Compound & Symmetry & Case & Functional & Remark & Result & lab value \\
\hline
TlAlH$_4$ & P4/mmm & - & r2SCAN0 & - & calculated min. direct gap 4.897 eV & - \\
Pt$_6$GeSi$_2$ & P31m & - & LAK & doubtful: it includes the strain energy of another functional's geometry & formation energy from the elements -0.49 eV per atom & - \\
Cu2NiAl & F-43m & on the lattice of Cu2NiSn & r²SCAN & - & DOS within ~0.2 eV of E$_F$ 0.438 states/eV per atom; average electron speed at the Fermi level 7.794 10⁵ m/s; largest atomic spin magnetic moment 0.000 Bohr magnetons & - \\
beta-CrPO$_4$ & - & ε$_{biax}$ = -1.5% in the (001) plane & rSCAN & not the ground state & largest atomic spin magnetic moment 2.858 Bohr magnetons & unstrained CrPO4 (Cmcm): ordered moment 2.55 μB (for Cr, 5 K, powder neutron diffraction) \\
CsKCl2 & R-3m & at 2 GPa & GGA-PBEsol & - & a-axis length 4.460 angstrom; cell parameter along the c axis 22.44 angstrom; D$_{calc}$ 3.130 g/cc; average nearest-neighbour interatomic distance 3.124 angstrom & - \\
Li2LaPb & Fm-3m & - & GGA-PBEsol & - & mean atomic volume 22.0 Å³/atom & - \\
KLaIrO4 & I4mm & - & GGA-PBEsol & - & DOS within ~0.2 eV of E$_F$ 0.522 states/eV per atom & - \\
Cu$_2$CoNi$_9$O$_{16}$ & P$\bar{4}$m2 & - & PBE+U & - & formation energy from the elements -1.05 eV per atom & - \\
Cs2KMnF6 & I4/mmm & - & PBE+U & - & mean atomic volume 19.6 Å³/atom & - \\
monoclinic GaAlO$_3$ & - & - & GGA-PBE & - & minimum first-shell distance around Al 1.873 angstrom; first-shell Al bond distance (max.) 2.031 angstrom & - \\
hexagonal perovskite CsMgCl$_3$ & - & ε$_{biax}$ = -2.4% in the (0001) plane & GGA-PBE & without LO-TO splitting & maximum zone-center phonon frequency (no LO-TO splitting) 364 cm-1 & - \\
Si$_2$C$_3$ & I$\bar{4}$m2 & +1.2% uniaxial strain parallel to [001] & GGA-PBEsol & without LO-TO splitting & maximum zone-center phonon frequency (no LO-TO splitting) 1004 cm-1 & - \\
rutile ZnF$_2$ & - & +1.6% uniaxial strain parallel to [100] & optB88-vdW & - & m$_e$* 0.44 mₑ & - \\
Ag2CuSn & Pmm2 & +0.8% biaxial strain in the (001) plane & GGA-PBEsol & - & first-shell Sn bond distance (max.) 2.973 angstrom; out-of-plane strain ε$_⊥$ for the (001) orientation -1.017 % & - \\
Bi$_2$InGaO$_6$ & P$\bar{6}$m2 & - & r²SCAN & doubtful: it includes the strain energy of another functional's geometry & formation energy from the elements -1.56 eV per atom & - \\
Na4CTe6O & P-62m & - & SevenNet-0 (machine-learned potential) & doubtful: it relaxed to a cell whose proportions differ from the given one's by over 8% & mean atomic volume 29.1 Å³/atom & - \\